Mo₂RuCu (Cmmm, no. 65) by r2SCAN+D3(BJ) => density of electronic states g(E) within roughly 0.2 eV on either side of the Fermi level 0.642 states/eV per atom, average electron speed at the Fermi level 4.865 10⁵ m/s
Li₂TeI₄Br₂ (C2, no. 5) by HSE06+D3 => computed bandgap energy 2.5 eV
ZrNi2Sn (Fm-3m) by optB86b-vdW => density of electronic states g(E) within roughly 0.2 eV on either side of the Fermi level 0.583 states/eV per atom, average electron speed at the Fermi level 3.694 10⁵ m/s
Ir₅Ni (P4/mmm, no. 123), +1% biaxial strain parallel to (110) by SevenNet-0 (machine-learned potential) => lowest optical-branch frequency at the BZ center (negative for an imaginary mode) 30.55 cm⁻¹
MgCd₂ZnSO₃ (Pm, no. 6), [010] axis strained uniaxially by -0.8% by HSE06 => average volume per atom 16 Å³ per atom
La2Al2Se3S (Cm) by PBEsol => bulk modulus B0 67 GPa
Sc2Ru3In (Cmmm) by PBEsol => density of electronic states g(E) within roughly 0.2 eV on either side of the Fermi level 0.982 states/eV per atom, polycrystalline shear modulus in the Voigt-Reuss-Hill approximation 70.42 GPa, Hill Young's modulus EH 185.3 GPa, ħω_p (directional average) 4.979 eV, directionally averaged resistivity–mean free path product 8.923 10⁻¹⁶ Ω m², ν_VRH 0.316
PoO2 (Fm-3m), +3% biaxial strain in the (001) plane by HISS+SOC => computed minimum direct band gap 3.718 eV, energy relative to the unstrained structure 30.68 meV per atom, ⟨σ∥⟩ (tension positive) 11.95 GPa
Ti₃Cu (Pm-3n, no. 223) by HSE06 => average volume per atom 15 Å³ per atom; vs observed: Ti3Cu (P4/mmm): volume = 15.53 Å³/atom (diffraction)
LiScPtSn (F-43m, no. 216), +3% biaxial strain parallel to (001) by PBEsol => energy relative to the unstrained structure 13.51 meV per atom, ⟨σ∥⟩ (tension positive) 4.296 GPa
BaRu₂Sn₂ (I4/mmm, no. 139) by PBEsol+DMFT => max. long-lived d moment (PM state) 0.098 μ_B, largest instantaneous d-shell magnetic moment 1.453 μ_B, quasiparticle mass enhancement 1.165
SrLaIr₄ (F-43m, no. 216) by PBEsol => ν_VRH 0.357, polycrystalline longitudinal sound velocity 4.169 km s⁻¹, transverse wave speed cT in a polycrystalline solid 1.967 km s⁻¹, Debye temperature from elastic wave velocities 248.8 K
LaPO₃ (R3m, no. 160) by PBEsol => directionally averaged hole effective mass (harmonic mean) 1.352 m0, single-crystal elastic constant C11 158.7 GPa, single-crystal elastic constant C12 136.4 GPa, single-crystal elastic constant C13 17.49 GPa, single-crystal elastic constant C33 60.80 GPa
Hg₂MnZnS₂Se₂ (Cm, no. 8) by PET-OMat-S (machine-learned potential) (remark: not the ground state) => average volume per atom 26 Å³ per atom
MoWSi₄ (Cmmm, no. 65), lattice fixed to that of MoWGe₄ by rev-vdW-DF2 => computed bandgap energy 0.0 eV
HfSnPtSe6 (R3), -1.2% biaxial strain in the (0001) plane by rVV10 => computed minimum direct band gap 0.866 eV